First-principles data

[HSE] α-stannous selenide: optical dielectric constant = 14.5, refractive index = 3.81, refractive index anisotropy (Δn) = 0.247, below-gap reflectance = 0.341, electronic polarizability = 10.6 Å³ per formula unit; vs observed: electronic permittivity 16 (single crystal, along c, 295 K, far-infrared reflectance), refractive index 3.595 (long-wavelength limit, n infinity)
[r2SCAN+rVV10 and HSE06] NbF4 (I4/mmm): optical dielectric constant = 2.67, vibrational part of the static dielectric constant = 15.6, refractive index = 1.63, refractive index anisotropy (Δn) = 0.046, below-gap reflectance = 0.058, electronic polarizability = 5.59 Å³ per formula unit
[r2SCAN and HSE06] tetragonal IrSc2O6 (P4_2/mnm): optical dielectric constant = 6.55, vibrational part of the static dielectric constant = 19.7, refractive index = 2.56, refractive index anisotropy (Δn) = 0.008, below-gap reflectance = 0.192, electronic polarizability = 16.3 Å³ per formula unit
[r2SCAN and HSE06] monoclinic AgSrF5 (C2/c): optical dielectric constant = 3.42, vibrational part of the static dielectric constant = 3.94, refractive index = 1.85, refractive index anisotropy (Δn) = 0.465, below-gap reflectance = 0.089, electronic polarizability = 13.0 Å³ per formula unit
[HSE] tetragonal NbTaLi2O6 (P4mm): optical dielectric constant = 3.91, refractive index = 1.98, refractive index anisotropy (Δn) = 0.070, below-gap reflectance = 0.108, electronic polarizability = 14.6 Å³ per formula unit
[r2SCAN+U and HSE06] monoclinic VTaO4 (P2/c): optical dielectric constant = 4.98, vibrational part of the static dielectric constant = 16.9, refractive index = 2.23, refractive index anisotropy (Δn) = 0.062, below-gap reflectance = 0.145, electronic polarizability = 8.94 Å³ per formula unit
[r2SCAN and r2SCAN+rVV10] C18H6Ca3O12 (R-3): optical dielectric constant = 2.90, vibrational part of the static dielectric constant = 2.20, refractive index = 1.70, refractive index anisotropy (Δn) = 0.357, below-gap reflectance = 0.068, electronic polarizability = 40.6 Å³ per formula unit
[HSE] Cu3TaTe2S2 (Cmm2): optical dielectric constant = 6.51, refractive index = 2.55, refractive index anisotropy (Δn) = 0.181, below-gap reflectance = 0.191, electronic polarizability = 29.1 Å³ per formula unit
[r²SCAN] rhombohedral nitrate of potash (R3m): optical dielectric constant = 2.17, vibrational part of the static dielectric constant = 2.19, refractive index = 1.47, refractive index anisotropy (Δn) = 0.200, below-gap reflectance = 0.037, electronic polarizability = 5.06 Å³ per formula unit; vs observed: KNO3 (niter, Pnma): size of the birefringence 0.172 (single crystal, at 589 nm); KNO3 (orthorhombic nitre, Pnma): refractive index 1.44 (at 589 nm, mean refractive index)
[r²SCAN] monoclinic In2BaSi3O10 (P2_1/m): optical dielectric constant = 3.18, vibrational part of the static dielectric constant = 6.29, refractive index = 1.78, refractive index anisotropy (Δn) = 0.013, below-gap reflectance = 0.079, electronic polarizability = 20.5 Å³ per formula unit
[r²SCAN] SrY2O4 (Fd-3m): optical dielectric constant = 3.49, vibrational part of the static dielectric constant = 9.52, refractive index = 1.87, refractive index anisotropy (Δn) = 0.000, below-gap reflectance = 0.092, electronic polarizability = 12.7 Å³ per formula unit
[r2SCAN and r2SCAN+rVV10] spinel Sc2MgTe4: optical dielectric constant = 8.34, vibrational part of the static dielectric constant = 6.98, refractive index = 2.89, refractive index anisotropy (Δn) = 0.000, below-gap reflectance = 0.236, electronic polarizability = 37.1 Å³ per formula unit
[r2SCAN+U and HSE06] FeSn(PO4)2 (P21/m): optical dielectric constant = 2.94, vibrational part of the static dielectric constant = 4.22, refractive index = 1.71, refractive index anisotropy (Δn) = 0.027, below-gap reflectance = 0.069, electronic polarizability = 13.6 Å³ per formula unit
[HSE] tapiolite-(Mn) (manganese(II) tantalate): optical dielectric constant = 4.80, refractive index = 2.19, refractive index anisotropy (Δn) = 0.044, below-gap reflectance = 0.139, electronic polarizability = 14.2 Å³ per formula unit; vs observed: MnTa2O6 (manganotantalite, Pbcn): size of the birefringence 0.15 (single crystal, at 589 nm)
[HSE] KBS2 (R-3c): optical dielectric constant = 3.27, refractive index = 1.81, refractive index anisotropy (Δn) = 0.330, below-gap reflectance = 0.083, electronic polarizability = 10.2 Å³ per formula unit
[r2SCAN+U] monoclinic Ni3Ca2O8 (C2/m): optical dielectric constant = 6.81, vibrational part of the static dielectric constant = 4.60, refractive index = 2.61, refractive index anisotropy (Δn) = 0.701, below-gap reflectance = 0.199, electronic polarizability = 22.6 Å³ per formula unit
[HSE] orthorhombic sodium potassium fluorosilicate (Pnma): optical dielectric constant = 1.79, refractive index = 1.34, refractive index anisotropy (Δn) = 0.004, below-gap reflectance = 0.021, electronic polarizability = 6.04 Å³ per formula unit
[r²SCAN] monoclinic Sn4Ca3SrO12 (Pm): optical dielectric constant = 3.95, vibrational part of the static dielectric constant = 12.2, refractive index = 1.99, refractive index anisotropy (Δn) = 0.009, below-gap reflectance = 0.109, electronic polarizability = 29.9 Å³ per formula unit
[HSE] hexagonal Nb3YS6 (P6_3/mcm): optical dielectric constant = 11.4, refractive index = 3.38, refractive index anisotropy (Δn) = 1.026, below-gap reflectance = 0.295, electronic polarizability = 37.4 Å³ per formula unit
[HSE] hexagonal Mo3Se2S4 (P-6m2): optical dielectric constant = 11.3, refractive index = 3.36, refractive index anisotropy (Δn) = 1.545, below-gap reflectance = 0.293, electronic polarizability = 32.4 Å³ per formula unit
[HSE] monoclinic BaIn2P4O14 (C2/c): optical dielectric constant = 2.69, refractive index = 1.64, refractive index anisotropy (Δn) = 0.023, below-gap reflectance = 0.059, electronic polarizability = 24.3 Å³ per formula unit
[HSE] tetragonal Sc2Sr2O5 (P4/mmm): optical dielectric constant = 3.69, refractive index = 1.92, refractive index anisotropy (Δn) = 0.034, below-gap reflectance = 0.099, electronic polarizability = 14.7 Å³ per formula unit
[r2SCAN+U and HSE06] CsVOF3 (Pbam): optical dielectric constant = 2.42, vibrational part of the static dielectric constant = 4.42, refractive index = 1.56, refractive index anisotropy (Δn) = 0.054, below-gap reflectance = 0.047, electronic polarizability = 7.93 Å³ per formula unit
[r²SCAN] hexagonal strontium dodecaaluminate (P6_3/mmc) (remark: has imaginary modes): optical dielectric constant = 3.09, refractive index = 1.76, refractive index anisotropy (Δn) = 0.003, below-gap reflectance = 0.075, electronic polarizability = 28.9 Å³ per formula unit, highest polar longitudinal optical phonon frequency = 917 cm-1; vs observed: refractive index 1.694 (at 589 nm, least principal value)
[HSE] trigonal Zn2MgP2 (P-3m1): optical dielectric constant = 10.1, refractive index = 3.18, refractive index anisotropy (Δn) = 0.003, below-gap reflectance = 0.272, electronic polarizability = 15.5 Å³ per formula unit
[r²SCAN] hexagonal Ca3IrC3N3 (P6_3/m): optical dielectric constant = 5.45, vibrational part of the static dielectric constant = 7.03, refractive index = 2.34, refractive index anisotropy (Δn) = 0.266, below-gap reflectance = 0.160, electronic polarizability = 23.0 Å³ per formula unit
[r²SCAN] monoclinic NbInSrO5 (C2/c) (remark: has imaginary modes): optical dielectric constant = 4.26, refractive index = 2.06, refractive index anisotropy (Δn) = 0.093, below-gap reflectance = 0.121, electronic polarizability = 14.9 Å³ per formula unit, highest polar longitudinal optical phonon frequency = 779 cm-1
[HSE] Ba2SrRuO6 (I4/m): optical dielectric constant = 4.91, refractive index = 2.22, refractive index anisotropy (Δn) = 0.047, below-gap reflectance = 0.143, electronic polarizability = 21.0 Å³ per formula unit
[r2SCAN and PBEsol+U] rhombohedral copper sesquioxide (R-3c): optical dielectric constant = 49.5, vibrational part of the static dielectric constant = 5.56, refractive index = 7.04, refractive index anisotropy (Δn) = 0.437, below-gap reflectance = 0.564, electronic polarizability = 10.5 Å³ per formula unit
[HSE] monoclinic Ta2FeMg2O8 (C2/c): optical dielectric constant = 3.86, refractive index = 1.97, refractive index anisotropy (Δn) = 0.076, below-gap reflectance = 0.106, electronic polarizability = 17.1 Å³ per formula unit
[HSE] monoclinic Ca5P8 (C2/m): optical dielectric constant = 7.83, refractive index = 2.80, refractive index anisotropy (Δn) = 0.052, below-gap reflectance = 0.224, electronic polarizability = 48.5 Å³ per formula unit
[HSE] ZnBeS2 (Pmn21): optical dielectric constant = 5.07, refractive index = 2.25, refractive index anisotropy (Δn) = 0.028, below-gap reflectance = 0.148, electronic polarizability = 9.26 Å³ per formula unit